Computed values

| Formula | Space group | System | experiment | Theory | Average volume per atom [Å³/atom] |
|---|---|---|---|---|---|
| Ca$_{3}$GdCuPd$_{11}$O$_{16}$ | Cm, no. 8 | - | - | DFT-r2SCAN | 12 |
| YPdAu | I4mm | - | - | DFT-r2SCAN | 20 |
| BaNiC$_{2}$ | P4/nmm, no. 129 | - | - | DFT-r2SCAN | 21 |
| ZnCo$_{2}$N$_{2}$ | P$\bar{3}$m1, no. 164 | - | - | DFT-r2SCAN | 9 |
| Be$_{3}$SeS$_{2}$ | Pmc2$_{1}$, no. 26 | - | - | DFT-HSE06 | 15 |
| Ba$_{6}$La$_{2}$Al$_{4}$O$_{15}$ | Cmc2$_{1}$, no. 36 | - | - | DFT-r2SCAN | 15 |
| Li2ZnGeSe4 | I-4 | - | Li2ZnGeSe4 (Pc): volume 23.15 Å³/atom (296 K, diffraction) | r2SCAN+rVV10 | 23 |
| Ni$_{9}$Pt | Cmmm, no. 65 | - | - | DFT-r2SCAN | 11 |
| P$_{2}$O$_{3}$ | P$\bar{1}$, no. 2 | - | P2O3 (P21/m): volume 16.60 Å³/atom (diffraction) | HSE06+D3 | 13 |
| LaCoO$_{3}$ | P$\bar{1}$, no. 2 | - | LaCoO3 (Pm-3m): volume 11.15 Å³/atom (diffraction) | r2SCAN+U | 11 |
| LiSbO3 | R-3 | - | LiSbO3 (Pnna): volume 10.78 Å³/atom (diffraction) | DFT-r2SCAN | 10 |
| CsLi$_{17}$Nb$_{18}$O$_{36}$ | P$\bar{3}$, no. 147 | - | - | DFT-PBEsol | 10 |
| Ca$_{2}$Cd$_{2}$P$_{2}$Se | R$\bar{3}$m, no. 166 | - | - | DFT-r2SCAN | 24 |
| TlSr$_{11}$Te$_{12}$O$_{48}$ | P2, no. 3 | - | - | DFT-r2SCAN | 15 |
| YIn$_{2}$O$_{2}$ | R$\bar{3}$m, no. 166 | - | - | DFT-r2SCAN | 20 |
| La$_{5}$Os$_{2}$Si$_{2}$Sb$_{2}$O$_{3}$Br | Amm2, no. 38 | - | - | r2SCAN+rVV10 | 22 |
| KNdCuWO$_{6}$ | P2$_{1}$/m, no. 11 | - | - | DFT-HSE06 | 13 |
| Sb$_{2}$O$_{5}$ | C2/c, no. 15 | - | volume 11.37 Å³/atom (diffraction) | DFT-HSE06 | 11 |
| InGeAsO$_{6}$ | P$\bar{3}$1c, no. 163 | - | - | r2SCAN+rVV10 | 10 |
| SrYAl$_{3}$O$_{7}$ | Cmm2, no. 35 | - | - | DFT-HSE06 | 13 |
| VAsO$_{4}$ | P2$_{1}$/m, no. 11 | - | - | DFT-r2SCAN | 16 |
| Hf$_{3}$Si$_{2}$N$_{6}$ | P6$_{3}$/mmc, no. 194 | - | - | DFT-r2SCAN | 11 |
| Na$_{8}$Au$_{2}$Te$_{5}$Cl$_{30}$ | P$\bar{1}$, no. 2 | - | - | DFT-r2SCAN | 29 |
| La$_{2}$RhTaO$_{7}$ | Imma, no. 74 | - | - | DFT-r2SCAN | 13 |
| Sc6Nb3C8 | P-1 | - | - | DFT-r2SCAN | 13 |
| CsPd$_{2}$AlGe | P4/nmm, no. 129 | - | - | r2SCAN+rVV10 | 23 |
| Zn4GaAl5Se12 | P1 | - | - | DFT-r2SCAN | 25 |
| LaSe$_{2}$ | P2$_{1}$/c, no. 14 | - | - | r2SCAN+rVV10 | 26 |
| HfTiMo | P3m1, no. 156 | - | - | DFT-r2SCAN | 18 |
| Al15Ti8NbO40 | Pm | no spin | - | DFT-HSE06 | 10 |
| BeCN$_{2}$ | P$\bar{3}$c1, no. 165 | - | - | DFT-r2SCAN | 12 |
| MnIn$_{22}$SiAs$_{8}$Se$_{24}$ | Cm, no. 8 | - | - | r2SCAN+rVV10 | 29 |